Simulation summary

HSE06@PBE run on InAlP2 (space group P-4m2), on the lattice of GaAlP2 finished: computed minimum direct band gap = 2.470 eV; vs measured: Al0.5In0.5P (alloy, F-43m): smallest direct gap 2.61 eV (film, 6e+17 carriers per cm³, p-type cladding layer in laser structure, photoreflectance)
HSE03 run on Mg2Si (space group Fm-3m), +1.2% uniaxial strain along [111] finished: computed minimum direct band gap = 2.307 eV; vs measured: unstrained Mg2Si (Fm-3m): smallest direct gap 2.17 eV (roughly, at 77 K, by reflectivity)
DFT (PBEsol) run on wurtzite zinc(II) oxide (space group P6_3mc, No. 186), uniaxial strain ∥ [0001]: +2.25%, transverse dimensions constant finished: computed minimum direct band gap = 0.657 eV; vs measured: unstrained ZnO (adamantine, P63mc): band gap 3.3 eV (300 K)
HSE06+D3(BJ) run on wurtzite zinc(II) selenide finished: computed minimum direct band gap = 2.491 eV; vs measured: band gap 2.83 eV (wurtzite, 300 K)
PBE+SOC run on NaCl-type strontium sulphide, shear strain of +4.5% between the [001] and [110] directions finished: computed minimum direct band gap = 2.789 eV; vs measured: unstrained SrS (NaCl structure, Fm-3m): smallest direct gap 4.83 eV (2 K, at X)
TASK run on cubic antiperovskite Ca3NSb, under uniaxial strain of -0.8% in the [001] direction finished: computed minimum direct band gap = 1.350 eV
DFT (PBE) run on SiC (space group P3m1), +1.5% biaxial strain in the (0001) plane, other dimensions held finished: computed minimum direct band gap = 2.402 eV; vs measured: unstrained SiC (3C, F-43m): smallest direct gap 6.0 eV (298 K)
WC run on zinc-blende AlP (space group F-43m), -0.8% biaxial strain in the (110) plane finished: computed minimum direct band gap = 3.154 eV; vs measured: unstrained AlP (cubic, F-43m): smallest direct gap 3.6 eV (4.2 K, at Γ point)
DFT-LDA run on rock-salt SrO (space group Fm-3m), +0.75% biaxial strain in the (001) plane finished: computed minimum direct band gap = 3.120 eV; vs measured: unstrained SrO (NaCl structure, Fm-3m): smallest direct gap 5.79 eV (2 K, at X)
MS2 run on tetragonal germanium(IV) sulfide (space group I-42d, No. 122) finished: computed minimum direct band gap = 3.387 eV
vdW-DF run on vacancy-ordered double perovskite Rb2PdBr6 (space group Fm-3m) finished: computed minimum direct band gap = 0.287 eV
GW (G₀W₀@PBEsol) run on zinc-blende GaP (space group F-43m), -0.75% biaxial strain in the (001) plane finished: computed minimum direct band gap = 2.780 eV; vs measured: unstrained GaP (F-43m): smallest direct gap 2.74 eV (gap at the Γ point)
DFT (PBE) run on galena (PbS) (space group Fm-3m) finished: computed minimum direct band gap = 0.302 eV; vs measured: smallest direct gap 0.41 eV (rocksalt, 300 K, direct)
DFT-LDA run on defect chalcopyrite mercury thiogallate (space group I-4, No. 82) finished: computed minimum direct band gap = 1.561 eV; vs measured: smallest direct gap 2.84 eV
HSE06@PBE run on Ga2AlP2As (space group P3m1, No. 156) finished: computed minimum direct band gap = 2.354 eV
PBE0 run on ScAl2N3 (space group P3m1, No. 156), under uniaxial strain of +3% in the [0001] direction finished: computed minimum direct band gap = 5.047 eV